r²SCAN-L predicts that cubic Ni₃In in Pm3̄m, cubic has a density of electronic states g(E) within roughly 0.2 eV on either side of the Fermi level of 0.818 states/eV per atom, a ⟨v_F⟩ of 2.690 10⁵ m/s, a spin polarisation of the electronic states near the Fermi level of -62.50 % and a largest local spin magnetic moment μ_spin of 0.294 Bohr magnetons. r2SCAN predicts that monoclinic AgCd₂InSe₄ in Cm, monoclinic has a mean atomic volume of 28.5 Å3/atom. HSE12s predicts that orthorhombic Co₄GaAlSn₂ in Pmmm, orthorhombic (remark: doubtful; without LO-TO splitting) has a highest-frequency Γ mode without LO–TO splitting of 315 1/cm. PBE0 gives monoclinic Cu₂ZnSiSSe₃ in Cm, monoclinic (biaxial ε_∥ = +0.8%, (001) plane) a minimum optical phonon frequency ω_min at the Γ point (imaginary modes negative) of 68.80 1/cm. BEEF-vdW gives monoclinic BaCd₂C₃N₆ in C2/m, monoclinic a mean atomic volume of 15.8 Å3/atom. r²SCAN+D3(BJ)-ATM gives In2Ga3P4Sb in R3m (-1.6% biaxial strain in the (0001) plane) an E_strain of 6.125 meV/atom and a mean in-plane normal stress in the tension-positive convention of -2.636 GPa. SCAN gives tetragonal Ti₄TaMo₃Al₂ in P4mm, tetragonal a density of electronic states g(E) within roughly 0.2 eV on either side of the Fermi level of 0.762 states/eV per atom. r2SCAN predicts that cubic CsKBr₂ in Fm3̄m, cubic (lattice fixed to that of RbKBr₂) (remark: without LO-TO splitting) has a highest-frequency Γ mode without LO–TO splitting of 97 1/cm. r2SCAN predicts that rhombohedral Li₂ScO₆I in R3̄, rhombohedral (under an applied pressure of 8 GPa) has an ε_s of 16.0. PBEsol gives RbLi2BiBr3Cl3 in P1 (+0.5% biaxial strain in the (100) plane) an E_strain of 0.114 meV/atom and a mean in-plane normal stress in the tension-positive convention of 0.117 GPa. r²SCAN+D3(BJ)-ATM gives orthorhombic Rb₂P₃N₃ in Fmmm, orthorhombic (remark: doubtful) a directionally averaged hole effective mass (harmonic mean) of 0.451 m_e. AM05 predicts that rhombohedral TlNiF₆ in R3̄, rhombohedral (remark: doubtful: it includes the strain energy of another functional's geometry) has an E_form of -1.62 eV atom⁻¹. Experimentally, C2HgN2 (I-42d) at ambient pressure has a volume of 20.64 Å³/atom (diffraction). HSE06+D3(BJ) predicts that tetragonal C₂HgN₂ in I4̄2d, tetragonal (under an applied pressure of 0.5 GPa) has a mean atomic volume of 19.4 Å3/atom. PBEsol gives trigonal SrPbTeO₆ in P312, trigonal (+4.5% shear, axes [0001] and [112̄0]) an E_strain of 3.294 meV/atom and a shear stress component of 1.496 GPa. PET-MAD-S 1.6 (machine-learned potential) gives trigonal FrAg₃S₂ in P3̄m1, trigonal (remark: doubtful: it relaxed to a cell whose proportions differ from the given one's by over 8%) an E_form of -0.50 eV atom⁻¹. As measured, unstrained PbTiO3 (tetragonal perovskite, P4mm) has a static permittivity of 200 (298 K). PBEsol gives PbTiO3 in P21/m (-1.5% biaxial strain in the (100) plane) an ε_s of 23.7. vdW-DF-cx predicts that monoclinic KVBr₆ in C2/m, monoclinic (remark: doubtful: the gap is so narrow that the bands may be inverted) has a directionally averaged hole effective mass (harmonic mean) of 0.660 m_e. HSE06 predicts that tetragonal Ca₅Se₄Te in I4/m, tetragonal (biaxial ε_∥ = -2%, (001) plane) has a calculated min. direct gap of 3.288 eV. r2SCAN predicts that monoclinic Ga₃AlN₃Sb in Cm, monoclinic (biaxial ε_∥ = +1.2%, (001) plane) has a mean atomic volume of 14.7 Å3/atom. HSE06 predicts that orthorhombic Cs₃TaO₂S₂ in Imm2, orthorhombic (under an applied pressure of 2 GPa) has a calculated min. direct gap of 4.442 eV. MS-B86bl gives tetragonal AuZn₄ in I4/mmm, tetragonal a density of electronic states g(E) within roughly 0.2 eV on either side of the Fermi level of 0.237 states/eV per atom. r2SCAN predicts that tetragonal Zn₂SnSe₄ in I4̄, tetragonal has a mean atomic volume of 25.6 Å3/atom. rVV10 gives ZrTiSnS6 in P3m1 (on the lattice of ZrTiSnSe6) a calculated min. direct gap of 0.540 eV. r²SCAN+D4 predicts that BaSrBiSbO6 in Cm has a direction-averaged optical dielectric constant of 4.761 and a long-wavelength refractive index n_∞ averaged over polarisation directions of 2.182. r2SCAN gives orthorhombic SrPd₂Al in Pmmn, orthorhombic an E_form of -0.79 eV atom⁻¹. PBEsol predicts that tetragonal W₂RuIr in I4/mmm, tetragonal has a Debye temperature from elastic constants of 409.4 K. r²SCAN+D3(BJ) predicts that orthorhombic In₃AlP₂As₂ in Amm2, orthorhombic ([001] axis strained uniaxially by +0.5%) has an E_strain of 0.122 meV/atom and a tension-positive uniaxial stress of 0.312 GPa. r2SCAN gives tetragonal Ta₂VMo₃ in P4/mmm, tetragonal (lattice fixed to that of Ta₂NbMo₃) a phonon resistivity ρ_ph perpendicular to c at room temperature of 7.549 μΩ·cm, a ρ_c (phonon-limited, 300 K) of 9.482 μΩ·cm, an EPC constant λ of 0.400 and a conduction-electron mean free path at room temperature of 9.846 nm. r2SCAN gives CaTlSeI in R3m a calculated energy band gap of 2.47 eV. HSE06 gives CdGaSbS in R3m (-1.6% biaxial strain in the (11-20) plane) a unit cell dimension a of 4.228 Å, a unit cell dimension c of 20.43 Å, a density ρ of 5.223 g/cm³, an average nearest-neighbour interatomic distance of 2.458 Å, a shortest Ga–neighbor distance in the first coordination shell of 2.320 Å and a longest Ga–neighbour distance in the first coordination sphere of 2.613 Å. PBEsol predicts that Co6N in P-31m has a net spin moment of 1.15 μ_B/atom. PBEsol gives tetragonal MgGa₂SnN₄ in I4̄2m, tetragonal a directionally averaged hole effective mass (harmonic mean) of 0.351 m_e, a Hill shear modulus of 77.73 GPa, a polycrystalline Young's modulus (Hill) of 200.0 GPa, an elastic stiffness constant C11 of 208.8 GPa and an elastic stiffness constant C12 of 127.4 GPa.